Task: estimate the PBEsol on HSE06 bands + SOC result for Sc₃GaN₄ [#12].
Answer: electron mobility averaged over all directions at 300 K 369.7 cm2/V·s and μ_p at 300 K (isotropic average) 136.4 cm2/V·s

Task: estimate the PBEsol on HSE06 bands + SOC result for orthorhombic InS [#58].
Answer: electron mobility averaged over all directions at 300 K 189.1 cm2/V·s and μ_p at 300 K (isotropic average) 138.4 cm2/V·s
Experiment gives it an electron mobility of 50 cm²/(V s) (orthorhombic).

Task: estimate the PBEsol on HSE06 bands + SOC result for MgZrIrIn [#216].
Answer: electron mobility averaged over all directions at 300 K 42.48 cm2/V·s and μ_p at 300 K (isotropic average) 92.93 cm2/V·s

Q: What does PBEsol on HSE06 bands + SOC give for Al₂CTe [#122]?
A: The electron mobility averaged over all directions at 300 K is 546.8 cm2/V·s, the basal-plane electron mobility at 300 K is 626.5 cm2/V·s, the electron mobility along the c axis at 300 K is 387.2 cm2/V·s, the μ_p at 300 K (isotropic average) is 69.06 cm2/V·s, the hole mobility in the ab plane at 300 K is 58.26 cm2/V·s and the mobility of holes in the c direction at 300 K is 90.67 cm2/V·s.

Task: estimate the PBEsol on HSE06 bands + SOC result for CuAu-ordered GaAlN₂ (at 10 GPa).
Answer: electron mobility averaged over all directions at 300 K 538.0 cm2/V·s, basal-plane electron mobility at 300 K 510.6 cm2/V·s, electron mobility along the c axis at 300 K 592.8 cm2/V·s, μ_p at 300 K (isotropic average) 71.57 cm2/V·s, hole mobility in the ab plane at 300 K 75.46 cm2/V·s and mobility of holes in the c direction at 300 K 63.78 cm2/V·s
Measurements on Al0.5Ga0.5N (alloy, P63mc) find an electron mobility of 74 cm²/(V s) (film, 4.4e+18 carriers per cm³, n-type, Si-In co-doped) and an electron mobility of 33.6 cm²/(V s) (film, doped, 1.4e+18 carriers per cm³, 295 K, Hall mobility, van der Pauw Hall effect). Measurements on Al0.5Ga0.5N (alloy, wurtzite, P63mc) find a hole mobility of 2.7 cm²/(V s) (film, 2.2e+17 carriers per cm³, p-type, Mg-doped, on AlN/sapphire template).

Q: What does PBEsol on HSE06 bands + SOC give for ScIn2N3 [P-3m1] (-1.5% biaxial strain in the (0001) plane)?
A: The electron mobility averaged over all directions at 300 K is 1271 cm2/V·s, the average in-plane electron mobility at 300 K (strain plane) is 1228 cm2/V·s, the μ_e at 300 K (⊥ strained plane) is 1358 cm2/V·s, the μ_p at 300 K (isotropic average) is 148.0 cm2/V·s, the μ_p (∥ strained plane, avg., 300 K) is 196.7 cm2/V·s and the out-of-plane hole mobility at 300 K (normal to the strain plane) is 50.58 cm2/V·s.

Q: What does PBEsol on HSE06 bands + SOC give for zinc-blende ZnS (-1% [001] uniaxial strain)?
A: The electron mobility averaged over all directions at 300 K is 446.3 cm2/V·s, the electron mobility μ_e in the loading direction at T = 300 K is 443.7 cm2/V·s, the mean electron mobility transverse to the applied stress at 300 K is 447.7 cm2/V·s, the μ_p at 300 K (isotropic average) is 47.76 cm2/V·s, the 300 K mobility of holes in the loading direction is 51.38 cm2/V·s and the average μ_h normal to the stress axis at 300 K is 45.95 cm2/V·s.
Experimentally, unstrained ZnS (cubic, F-43m) has a hole mobility of 0.001 m²/(V s), or 10 cm²/(V s) (298 K). Experimentally, unstrained ZnS (sphalerite, F-43m) has an electron mobility of 180 cm²/(V s) (298 K).

Task: estimate the PBEsol on HSE06 bands + SOC result for InGaZnO₄ [#160].
Answer: electron mobility averaged over all directions at 300 K 328.7 cm2/V·s, basal-plane electron mobility at 300 K 347.4 cm2/V·s, electron mobility along the c axis at 300 K 291.5 cm2/V·s, average in-plane electron mobility at 300 K (strain plane) 319.4 cm2/V·s and μ_e at 300 K (⊥ strained plane) 347.4 cm2/V·s
In experiments on InGaZnO4 (amorphous), the electron mobility is 2.5 cm²/(V s) (Hall mobility, low-quality film (low laser fluence), as deposited, 3-5e19 carriers per cm3), the electron mobility is 19 cm²/(V s) (Hall mobility, high-quality film, annealed at 400 C) and the electron mobility is 10 cm²/(V s) (298 K, film deposited at room temperature).

Q: What does PBEsol on HSE06 bands + SOC give for Ga₂O₃ [#160] (-1% (0001) biaxial strain)?
A: The electron mobility averaged over all directions at 300 K is 183.5 cm2/V·s, the average in-plane electron mobility at 300 K (strain plane) is 194.2 cm2/V·s and the μ_e at 300 K (⊥ strained plane) is 162.2 cm2/V·s.
Experiment gives unstrained Ga2O3 (C2/m) an electron mobility of 180 cm²/(V s).

Task: estimate the PBEsol on HSE06 bands + SOC result for MgHgO₂ [#166].
Answer: electron mobility averaged over all directions at 300 K 133.3 cm2/V·s, basal-plane electron mobility at 300 K 168.6 cm2/V·s, electron mobility along the c axis at 300 K 62.76 cm2/V·s, electron mobility μ_e in the loading direction at T = 300 K 62.76 cm2/V·s and mean electron mobility transverse to the applied stress at 300 K 168.6 cm2/V·s

Q: What does PBEsol on HSE06 bands + SOC give for Al₂AsSb [#156] (+1% (0001) biaxial strain)?
A: The electron mobility averaged over all directions at 300 K is 3037 cm2/V·s, the average in-plane electron mobility at 300 K (strain plane) is 3228 cm2/V·s, the μ_e at 300 K (⊥ strained plane) is 2654 cm2/V·s, the μ_p at 300 K (isotropic average) is 620.9 cm2/V·s, the μ_p (∥ strained plane, avg., 300 K) is 843.9 cm2/V·s and the out-of-plane hole mobility at 300 K (normal to the strain plane) is 175.0 cm2/V·s.

Task: estimate the PBEsol on HSE06 bands + SOC result for 4H-SiC [P63mc].
Answer: electron mobility averaged over all directions at 300 K 1239 cm2/V·s, basal-plane electron mobility at 300 K 1170 cm2/V·s, electron mobility along the c axis at 300 K 1376 cm2/V·s, electron mobility μ_e in the loading direction at T = 300 K 1170 cm2/V·s, mean electron mobility transverse to the applied stress at 300 K 1273 cm2/V·s and μ_p at 300 K (isotropic average) 126.4 cm2/V·s
In experiments on it, the electron mobility is 400 cm²/(V s) (4H, 1e+18 carriers per cm³, approximate value), the electron mobility is 1000 cm²/(V s) (4H, in the basal plane, 298 K, low doping), the electron mobility is 0.1 m²/(V s) (4H, along c) and the hole mobility is 115 cm²/(V s) (4H, 298 K, undoped).

Q: What does PBEsol on HSE06 bands + SOC give for half-Heusler TaRuSb?
A: The electron mobility averaged over all directions at 300 K is 374.8 cm2/V·s, the electron mobility μ_e in the loading direction at T = 300 K is 374.8 cm2/V·s, the mean electron mobility transverse to the applied stress at 300 K is 374.8 cm2/V·s, the μ_p at 300 K (isotropic average) is 117.7 cm2/V·s, the 300 K mobility of holes in the loading direction is 117.7 cm2/V·s and the average μ_h normal to the stress axis at 300 K is 117.7 cm2/V·s.

Task: estimate the PBEsol on HSE06 bands + SOC result for MgZnO₂ [#166] (+3.6% shear deformation between [0001] and [112̄0]).
Answer: electron mobility averaged over all directions at 300 K 211.5 cm2/V·s

Q: What does PBEsol on HSE06 bands + SOC give for CdZnTe₂ [#160] (+2.25% shear deformation between [11̄00] and [0001])?
A: The electron mobility averaged over all directions at 300 K is 1048 cm2/V·s and the μ_p at 300 K (isotropic average) is 137.9 cm2/V·s.

Q: What does PBEsol on HSE06 bands + SOC give for GaBNP [#26] (-3.6% [100] uniaxial strain)?
A: The electron mobility averaged over all directions at 300 K is 364.0 cm2/V·s, the electron mobility μ_e in the loading direction at T = 300 K is 255.2 cm2/V·s, the mean electron mobility transverse to the applied stress at 300 K is 418.4 cm2/V·s, the μ_p at 300 K (isotropic average) is 190.8 cm2/V·s, the 300 K mobility of holes in the loading direction is 449.3 cm2/V·s and the average μ_h normal to the stress axis at 300 K is 61.58 cm2/V·s.

Task: estimate the PBEsol on HSE06 bands + SOC result for AlP [#136] (+1.5% (100) biaxial strain).
Answer: electron mobility averaged over all directions at 300 K 315.9 cm2/V·s, average in-plane electron mobility at 300 K (strain plane) 407.9 cm2/V·s, μ_e at 300 K (⊥ strained plane) 131.8 cm2/V·s, μ_p at 300 K (isotropic average) 112.3 cm2/V·s, μ_p (∥ strained plane, avg., 300 K) 91.42 cm2/V·s and out-of-plane hole mobility at 300 K (normal to the strain plane) 154.2 cm2/V·s
Experimentally, unstrained AlP (phase not stated) has an electron mobility of 80 cm²/(V s) (300 K, Hall mobility, relatively pure samples).

Q: What does PBEsol on HSE06 bands + SOC give for h-BN (+3.6% [11̄00] uniaxial strain)?
A: The electron mobility averaged over all directions at 300 K is 46.19 cm2/V·s, the electron mobility μ_e in the loading direction at T = 300 K is 113.8 cm2/V·s, the mean electron mobility transverse to the applied stress at 300 K is 12.38 cm2/V·s, the μ_p at 300 K (isotropic average) is 116.0 cm2/V·s, the 300 K mobility of holes in the loading direction is 97.25 cm2/V·s and the average μ_h normal to the stress axis at 300 K is 125.3 cm2/V·s.
When unstrained BN (hexagonal (h-BN), P63/mmc) is measured, the hole mobility is 20 cm²/(V s). When unstrained BN (hexagonal, P63/mmc) is measured, the electron mobility is 50 cm²/(V s).

Q: What does PBEsol on HSE06 bands + SOC give for ZnGeS₂ [#156]?
A: The electron mobility averaged over all directions at 300 K is 67.95 cm2/V·s, the basal-plane electron mobility at 300 K is 95.65 cm2/V·s, the electron mobility along the c axis at 300 K is 12.54 cm2/V·s, the μ_p at 300 K (isotropic average) is 21.58 cm2/V·s, the hole mobility in the ab plane at 300 K is 18.27 cm2/V·s and the mobility of holes in the c direction at 300 K is 28.20 cm2/V·s.

Q: What does PBEsol on HSE06 bands + SOC give for ScInGaN₃ [#156] (+0.75% [0001] uniaxial strain)?
A: The electron mobility averaged over all directions at 300 K is 286.3 cm2/V·s, the electron mobility μ_e in the loading direction at T = 300 K is 316.1 cm2/V·s, the mean electron mobility transverse to the applied stress at 300 K is 271.4 cm2/V·s, the μ_p at 300 K (isotropic average) is 64.49 cm2/V·s, the 300 K mobility of holes in the loading direction is 64.50 cm2/V·s and the average μ_h normal to the stress axis at 300 K is 64.49 cm2/V·s.

Q: What does PBEsol on HSE06 bands + SOC give for WSSe [#160]?
A: The electron mobility averaged over all directions at 300 K is 627.2 cm2/V·s, the basal-plane electron mobility at 300 K is 606.5 cm2/V·s, the electron mobility along the c axis at 300 K is 668.7 cm2/V·s, the average in-plane electron mobility at 300 K (strain plane) is 606.5 cm2/V·s, the μ_e at 300 K (⊥ strained plane) is 668.7 cm2/V·s and the μ_p at 300 K (isotropic average) is 390.5 cm2/V·s.

Task: estimate the PBEsol on HSE06 bands + SOC result for Mg₃ZnO₄ [#47].
Answer: electron mobility averaged over all directions at 300 K 243.2 cm2/V·s

Task: estimate the PBEsol on HSE06 bands + SOC result for NaLi₂YP₂ [#164].
Answer: electron mobility averaged over all directions at 300 K 71.76 cm2/V·s, basal-plane electron mobility at 300 K 82.15 cm2/V·s, electron mobility along the c axis at 300 K 50.97 cm2/V·s, μ_p at 300 K (isotropic average) 103.0 cm2/V·s, hole mobility in the ab plane at 300 K 46.63 cm2/V·s and mobility of holes in the c direction at 300 K 215.8 cm2/V·s

Q: What does PBEsol on HSE06 bands + SOC give for ZrPtGe [#216]?
A: The electron mobility averaged over all directions at 300 K is 65.28 cm2/V·s, the average in-plane electron mobility at 300 K (strain plane) is 65.28 cm2/V·s, the μ_e at 300 K (⊥ strained plane) is 65.28 cm2/V·s, the μ_p at 300 K (isotropic average) is 180.1 cm2/V·s, the μ_p (∥ strained plane, avg., 300 K) is 180.1 cm2/V·s and the out-of-plane hole mobility at 300 K (normal to the strain plane) is 180.1 cm2/V·s.